Simulation summary

MnCoCs2S4 (#70) was studied in r2SCAN+rVV10, where its mean atomic volume equals 28.2 Å³ per atom.
Nb3Ta2Zr (#123) was studied in r2SCAN, where its mean atomic volume equals 18.8 Å³ per atom.
Within r2SCAN+rVV10, SrBa3As2N (#71) is found to have a mean atomic volume of 31.1 Å³ per atom.
Within r2SCAN+rVV10, AmOBr3 (C2/m) is found to have a mean atomic volume of 27.2 Å³ per atom.
Within r2SCAN+rVV10, NbRb3PoSe3 (#160) is found to have a mean atomic volume of 37.3 Å³ per atom.
CH5S (#9) was studied in r2SCAN+rVV10, where its mean atomic volume equals 11.1 Å³ per atom.
MgC2O4 (#14) was studied in r2SCAN, where its mean atomic volume equals 10.1 Å³ per atom.
Within r2SCAN, BiGaAu6 (#123) is found to have a mean atomic volume of 20.3 Å³ per atom.
Within r2SCAN+U, PdNiAgO4 (#74) is found to have a mean atomic volume of 11.7 Å³ per atom.
Within r2SCAN, Ru4YSb12 (#204) is found to have a mean atomic volume of 23.8 Å³ per atom.
PdPt2Zn8 (Immm) was studied in r2SCAN, where its mean atomic volume equals 14.6 Å³ per atom.
V2EuPoO8 (#119) was studied in r2SCAN, where its mean atomic volume equals 13.9 Å³ per atom.
Within r2SCAN, Sc2Zr3N4 (P-3m1) is found to have a mean atomic volume of 13.1 Å³ per atom.
MnP4O11 (#14) was studied in r2SCAN+U, where its mean atomic volume equals 13.9 Å³ per atom. Experiment gives it a volume of 13.73 Å³/atom (diffraction).
Within r2SCAN, CuPt6Zr (#123) is found to have a mean atomic volume of 15.3 Å³ per atom.
HgMg5Br12 (#12) was studied in r2SCAN+rVV10, where its mean atomic volume equals 27.1 Å³ per atom.